{"formula": "TaPbS2", "sg": "P63/mmc", "xc": "LDA", "E_form [eV per atom]": -1.0}
{"formula": "GaN", "case": "(110)-cut slab, ≈10 Å thick, Ga → Al substitution at the outermost Ga sites", "xc": "PBEsol", "average nearest-neighbor distance [Å]": 1.877, "geometric thickness (center to center of the outermost atoms) [Å]": 7.863, "dNN between a substituted site and the rest of the film [Å]": 1.798}
{"formula": "Bi2CaO6", "sg": "Pmn21", "xc": "r2SCAN", "electron effective mass [m_0]": 0.85}
{"formula": "ordered CdS0.5Se0.5", "sg": "P3m1", "case": "(11-20) slab, 8.6 Å thick film", "xc": "PET-OMAD-S+D3(BJ) (machine-learned potential)", "surface energy σ [J m⁻²]": 0.5}
{"formula": "ordered W0.5Mo0.5C", "sg": "P-3m1", "case": "In-for-Mo substitution, 25% In-doped", "xc": "optB88-vdW", "average DOS within approximately ±0.4 eV of the Fermi level [states/eV per atom]": 0.312}
{"formula": "Al2InP2As", "sg": "Imm2", "case": "(010) slab, 12.0 Å thick film", "xc": "HSE06@PBE", "electron affinity χ [eV]": 4.2}
{"formula": "defect chalcopyrite Ga2CdSe4", "case": "neutral Ga monovacancy (site 1 of 2), 35-atom cell, chemical potentials of the pure elements", "xc": "BLYP", "remark": "doubtful: it includes the strain energy of another functional's geometry", "ΔEf [eV]": 3.1}
{"formula": "ordered PbS0.5Se0.5", "sg": "P3m1", "xc": "PBE", "E_form [eV per atom]": -0.5}
{"formula": "B27 FeB", "case": "(001) slab, 4.0 Å thick film", "experimental value": "FeB (Pnma): work function = 3.6 eV", "xc": "PBE", "vacuum work function [eV]": 4.7}
{"formula": "ordered In0.75Ga0.25P", "sg": "R3m", "xc": "PBE", "cell parameter a [Å]": 4.136, "lattice constant c [Å]": 40.57}
{"formula": "C40 VSi2", "sg": "P6422", "experimental value": "volume = 12.82 Å³/atom (diffraction)", "xc": "MACE-MPA-0 (machine-learned potential)", "atomic volume [Å³/atom]": 13}
{"formula": "NbCrSe4", "sg": "P2/m", "case": "nanosheet, layer number N = 1", "xc": "rev-vdW-DF2", "magnetic moment per atom [Bohr magnetons per atom]": 0.4}
{"formula": "GaIn2P3", "sg": "P3m1", "case": "neutral P monovacancy (next to 1 Ga and 3 In), calculated in a cell of 24 atoms", "xc": "B3LYP", "remark": "doubtful", "calculated max. energy gap near EF [eV]": 0.488, "total spin moment per cell [μ_B]": 0.500, "largest single-site spin moment (m_max) [μ_B]": 0.061}
{"formula": "L10 AlTi", "xc": "PW91", "atomic volume [Å³/atom]": 16}
{"formula": "CdRh2La2", "sg": "P4/mbm", "case": "(100) slab, 7.6 Å thick film", "xc": "PBEsol", "average nearest-neighbor distance [Å]": 2.687, "film thickness (nucleus to nucleus) [Å]": 6.605, "minimum interatomic distance [Å]": 2.647}
{"formula": "CdPSe3", "sg": "R-3", "case": "nanosheet, layer number N = 1", "xc": "HSE06", "electron affinity χ [eV]": 3.9}
{"formula": "C15 Ir2Y", "sg": "Fd-3m", "case": "Co-for-Ir substitution, 1 out of 16", "xc": "PBE", "remark": "doubtful: it includes the strain energy of another functional's geometry", "substitutional energy [eV]": 0.7}
{"formula": "NiCoHfY", "sg": "Pmc21", "case": "(010) slab, 5.1 Å thick film", "xc": "PET-MAD-S 1.6 (machine-learned potential)", "surface energy σ [J m⁻²]": 1.6}
{"formula": "ZrHf3S3Se5", "sg": "P3m1", "case": "Ta-for-Hf substitution (site 3 of 3), 1 out of 9", "xc": "PBE+D3(BJ)", "cell parameter a [Å]": 3.648, "lattice constant c [Å]": 23.81, "avg. dopant–NN distance (6 neighbors) [Å]": 2.552, "per-atom volume change ΔV/V0 [%]": -1.441}
{"formula": "face-centered cubic Au", "case": "(111) slab, 14.1 Å thick film", "xc": "WC+SOC", "average DOS within approximately ±0.2 eV of the Fermi level [states/eV per atom]": 0.308}
{"formula": "MoSi3C4", "sg": "P3m1", "case": "neutral C monovacancy (site 1 of 4), 32-atom cell, chemical potentials of the pure elements", "xc": "LAK", "remark": "doubtful: it includes the strain energy of another functional's geometry", "ΔEf [eV]": 0.6}
{"formula": "B2 TiRu", "sg": "Pm-3m", "case": "neutral Ru vacancy, 32-atom cell", "xc": "r2SCAN", "average DOS within approximately ±0.4 eV of the Fermi level [states/eV per atom]": 0.327}
{"formula": "Ta2NbC3", "sg": "Immm", "case": "(001) surface, 4.8 Å film", "xc": "RPBE", "remark": "doubtful: it includes the strain energy of another functional's geometry", "surface energy σ [J m⁻²]": 3.4}
{"formula": "ordered Sb2S1.5Se1.5", "sg": "Pm", "xc": "PBE+D3(BJ)", "atomic volume [Å³/atom]": 25}
{"formula": "Ta2NaKO6", "sg": "R3", "xc": "PW91", "E_form [eV per atom]": -2.7}
{"formula": "ordered Mg0.5Cd0.5Cl2", "sg": "C2/m", "xc": "PBE+D3(BJ)", "directional harmonic mean hole mass ⟨1/mh*⟩⁻¹ [m_0]": 1.496, "isotropic shear modulus μ (Hill approximation) [GPa]": 11.38, "polycrystalline Young's modulus (Hill) [GPa]": 29.14, "Voigt-Reuss-Hill Poisson ratio ν_VRH": 0.280}
{"formula": "In3P2Sb", "sg": "I-4m2", "case": "(100) slab, 4.4 Å thick film", "xc": "PBE", "average nearest-neighbor distance [Å]": 2.566, "film thickness (nucleus to nucleus) [Å]": 5.176, "minimum interatomic distance [Å]": 2.502}
{"formula": "CdI2-type FeBr2", "experimental value": "saturation moment per atom = 1.416 μB (in a saturating field, 4.2 K, magnetization above the metamagnetic transition at 3.15 T)", "xc": "LDA", "magnetic moment per atom [Bohr magnetons per atom]": 1.3}
{"formula": "VTa3Se8", "sg": "C2/m", "xc": "r2SCAN", "calculated bandgap [eV]": 0.0}
{"formula": "ordered Hf0.5Ti0.5O2", "sg": "P2/c", "xc": "PBEsol", "mean Ti–neighbor distance (6 nearest neighbors) [Å]": 1.967}
{"formula": "WN", "sg": "P63mc", "case": "(10-10) surface, 5.1 Å film", "xc": "PBE", "average DOS within approximately ±0.4 eV of the Fermi level [states/eV per atom]": 0.805}
{"formula": "ordered CdBr1.5Cl0.5", "case": "nanosheet", "xc": "r2SCAN+D3(BJ)", "ionization potential [eV]": 7.7}